Calculated properties

Formula & Symmetry & System & experiment & Method & Remark & Result \\
\hline
LuAuGe & P63mc & uniaxially strained by +1.5% along [11-20], zero transverse strain & - & GGA-PBE & - & total energy per atom referenced to zero strain 2.058 meV/atom; longitudinal stress in uniaxial tension (+) or compression (−) 2.280 GPa \\
iron(II) telluride & Fm-3m & - & FeTe (P4/nmm): ordered moment = 2 μB (for Fe, approximate, slightly off-stoichiometric) & GGA-PBEsol & not the ground state & density of states N(E) averaged over approximately EF ± 0.2 eV 2.166 states/eV per atom; mean magnitude of the group velocity on the Fermi surface 2.227 10⁵ m/s; spin polarization around the Fermi energy -75.44 %; maximum site-projected spin moment 2.430 μB \\
W2HfSnSe8 & C2/m & - & - & GGA-PBE & - & density of states N(E) averaged over approximately EF ± 0.4 eV 0.479 states/eV per atom \\
C15 TiCo2 & - & +3% uniaxial strain parallel to [001] & unstrained TiCo2 (Fd-3m): volume = 12.55 Å³/atom (diffraction) & SevenNet-0 (machine-learned potential) & - & atomic volume 12 Å³ per atom \\
ordered RbTa0.5Nb0.5O3 & Pm & - & - & r²SCAN & - & theoretical smallest valence-to-conduction band gap at the same k-point 2.899 eV \\
GeIn2S2Te2 & Imm2 & - & - & DFT-LDA & - & density of states N(E) averaged over approximately EF ± 0.2 eV 0.308 states/eV per atom \\
In3GaTe2Se2 & - & sheet, -2% uniaxial strain in its plane, at right angles to a shortest lattice vector & - & DFT-LDA & doubtful & electron affinity χ 4.5 eV \\
Fe2IrPd & P4/mmm & - & - & GGA-PBE & not the ground state & atomic volume 14 Å³ per atom \\
TaNbO5 & Pm & - & - & GGA-PBE & - & theoretical smallest valence-to-conduction band gap at the same k-point 2.397 eV \\
Nb2CAs MAX phase & - & (0001) plane strained biaxially by +1.5% & - & MACE-MPA-0 (machine-learned potential) & - & total energy per atom referenced to zero strain 5.383 meV/atom; average in-plane stress (tensile positive) 3.897 GPa \\
1T-tin diselenide & P-3m1 & uniaxially strained by +2.25% along [11-20], zero transverse strain & - & PBE+D3(BJ) & - & total energy per atom referenced to zero strain 3.861 meV/atom; longitudinal stress in uniaxial tension (+) or compression (−) 2.119 GPa \\
LaBiAl2O6 & P4/nbm & - & - & AM05 & doubtful: it includes the strain energy of another functional's geometry & formation energy per atom -2.7 eV/atom \\
ordered Sn0.5Si0.5SSe & - & nanosheet & - & GGA-PBEsol & doubtful & electron affinity χ 5.6 eV \\
ordered ReS1.5Se0.5 & - & nanosheet & - & HSE03 & doubtful: this k-mesh is coarse for a metal & workfunction 4.8 eV \\
SrHfMn2Ga10 & Pmmm & (001) plane strained biaxially by -1.2% & - & MACE-MPA-0 (machine-learned potential) & - & atomic volume 18 Å³ per atom \\
LuLiH2F2 & R3m & - & - & SevenNet-l3i5+D3(BJ) (machine-learned potential) & - & atomic volume 13 Å³ per atom \\
TiTa5Ru6 & P2/m & - & - & GGA-PBE & - & density of states N(E) averaged over approximately EF ± 0.4 eV 0.625 states/eV per atom \\
zinc-blende mercury selenide & F-43m & - & highest zone-centre phonon = 132 cm⁻¹ (far-infrared reflectivity) & GGA-PBEsol & without LO-TO splitting & ω_max(Γ) 126 cm^-1 \\
Zr3CN & R3c & - & - & DFT-LDA & - & atomic volume 14 Å³ per atom \\
ordered Ge0.125Si0.875 & R3m & (0001) plane strained biaxially by +2% & - & r²SCAN & - & theoretical smallest valence-to-conduction band gap at the same k-point 1.148 eV \\
Al2NP & P-6m2 & - & - & TPSS & - & direction-averaged hole mass mh (harmonic mean) 1.389 m_0 \\
Hf2TiNiSi8 & Pm & (001) plane strained biaxially by +4.5% & - & GGA-PBEsol & - & atomic volume 15 Å³ per atom \\
CuFeCl4 & Cmmm & - & - & GGA-PBEsol & - & ρ_calc 3.609 g cm⁻³; average nearest-neighbor distance 2.347 Å; a-axis lattice constant 7.905 Å; b 8.813 Å; lattice constant c 3.450 Å; avg. NN distance at the Cl site (3 neighbors) 2.428 Å \\
Hg4S3Se & P3m1 & - & - & MACE-MPA-0 (machine-learned potential) & - & c44 11.64 GPa \\
Na6Cl5I & Cmmm & - & - & DFT-LDA & - & theoretical smallest valence-to-conduction band gap at the same k-point 4.244 eV \\
Ba2RuNbO6 & P4/mmm & (110) plane strained biaxially by +3% & - & vdW-DF2 & - & atomic volume 15 Å³ per atom \\
VSnSe4 & P2/m & -3% uniaxial strain parallel to [010] & - & rVV10 & - & magnetic moment per atom 0.0 μB/atom \\
zinc-blende Si0.5Ge0.5 & - & - & - & GW (G0W0@PBEsol) & - & theoretical smallest valence-to-conduction band gap at the same k-point 2.708 eV \\
ordered KTa0.5Nb0.5O3 & Fm-3m & - & - & GGA-PBEsol & - & formation energy per atom -2.7 eV/atom \\
Pb2TiNbO6 & P4/mmm & (001) plane strained biaxially by -1.5% & - & GGA-PBE & - & a-axis lattice constant 3.970 Å; lattice constant c 8.153 Å; ρ_calc 8.416 g cm⁻³; average nearest-neighbor distance 2.144 Å; min. Ti–1NN distance 1.985 Å; distance from Ti to its farthest first-shell neighbor 2.027 Å \\
VSTe & - & nanosheet & - & GGA-PBEsol & - & average nearest-neighbor distance 2.449 Å \\
HfSTe & F-43m & - & - & GGA-PBE & doubtful & atomic volume 28 Å³ per atom \\